BeAg2I2Br2 [Fmm2, orthorhombic] by GFN1-xTB (tight binding) → incompressibility 15 GPa
Sc2Se2Te [Immm, orthorhombic], (100) plane strained biaxially by +0.5% by GW (G0W0@r2SCAN) → calculated band-gap energy 1.85 eV
monoclinic Ba2BiSbO6, uniaxially strained by +3% along [100] by rVV10 → E_strained − E_unstrained 6.694 meV/atom, stress along the uniaxial loading direction (positive for tension) 4.435 GPa
Ti4Mo3Ir [Pmmm, orthorhombic] by DFT (PBEsol) → Debye characteristic temperature from elastic data 326.3 K
MoPt3 [Pmmn, orthorhombic], (100) plane strained biaxially by +0.8% by PET-OMat-S (machine-learned potential) → volume 15.6 Å³/atom
Ca3SrNb2O9 [P-3m1, trigonal] by EV93 → electron effective mass 0.93 m₀
Pb2Fe2OS2F2 [I4/mmm, tetragonal], pressurized to 2 GPa by DFT (r2SCAN) (remark: doubtful: the run may have ended in a false, metastable or unconverged electronic or spin state) → density of states N(E) averaged over approximately EF ± 0.2 eV 0.227 states/eV per atom
Cu2AlBSe4 [I-4] by hybrid DFT (HSE06) → calculated minimum direct band gap 2.644 eV
ordered Ga0.2Al0.8P [I-4, tetragonal], (110) biaxial strain, ε∥ = +1%, ε⊥ = 0 by DFT (r2SCAN) → min. optical phonon freq. at Γ (imag. as negative) 142.5 1/cm, mean clamped-ion dielectric constant 7.740, polarization-averaged long-wavelength refractive index 2.782
Au (gold) [Fm-3m, cubic], (111) plane strained biaxially by +1.5% by N12 → volume 17.5 Å³/atom; vs measured: unstrained Au (Fm-3m): volume = 16.88 Å³/atom (293 K, diffraction)
Sc3Bi2Se [Immm, orthorhombic] by OFR2 → volume 24.2 Å³/atom
cotunnite-type plumbous fluoride by PET-OMAD-S (machine-learned potential) → incompressibility 47 GPa; vs measured: bulk modulus = 66 GPa (PbCl2 type)
Li2ScTlS2Se2 [P1, triclinic], uniaxial strain ∥ [010]: -2.25%, transverse dimensions constant by DFT (r2SCAN) → min. optical phonon freq. at Γ (imag. as negative) 61.64 1/cm
RuPdNi2Ge2 [P4mm, tetragonal] by DFT (r2SCAN) → volume 13.1 Å³/atom
PtSbSe [Pmn21] by PET-MAD-S 1.6 (machine-learned potential) → heat of formation -0.44 eV/atom
YLuH4 [P4/mmm, tetragonal], superlattice, 1/1 stacking by HISS+SOC → calculated band-gap energy 0.00 eV
MgRuGa [Pmmm, orthorhombic] by hybrid DFT (HSE06) → density of states N(E) averaged over approximately EF ± 0.2 eV 0.324 states/eV per atom, mean Fermi velocity ⟨vF⟩ 7.405 10⁵ m/s, polycrystalline shear modulus in the Voigt-Reuss-Hill approximation 56.25 GPa, Young's modulus E in the Hill approximation 144.1 GPa, ν (Hill average) 0.281, aggregate compressional wave velocity VP 5.539 km/s
ZrRhCo4 [F-43m] by MACE-MPA-0 (machine-learned potential) → polycrystalline shear modulus in the Voigt-Reuss-Hill approximation 82.36 GPa, Young's modulus E in the Hill approximation 215.1 GPa, elastic stiffness coefficient c11 295.6 GPa, elastic stiffness coefficient c12 128.8 GPa, elastic stiffness coefficient c44 81.69 GPa, ν (Hill average) 0.306
Al2GeS [I-42d, tetragonal] by WC → calculated band-gap energy 1.09 eV
TiLi2 [P6/mmm, hexagonal] by BEEF-vdW → min. optical phonon freq. at Γ (imag. as negative) 230.8 1/cm
CaBi2O6 [P-31m, trigonal], cell parameters taken from SrBi2O6 by DFT (PBEsol) → calculated band-gap energy 1.04 eV
Ir2MnGa [P4/mmm, tetragonal], cell parameters taken from Ir2ZnGa by PBEsol+DMFT → maximum dynamically screened moment of a d shell in the paramagnetic state 3.721 μ_B, highest instantaneous on-site magnetic moment of the d electrons 3.863 μ_B
Sc3C2 [P-3m1, trigonal] by DFT (r2SCAN) → volume 16.7 Å³/atom
ScGeSb [P4/nmm] by PET-OMat-S (machine-learned potential) → volume 21.9 Å³/atom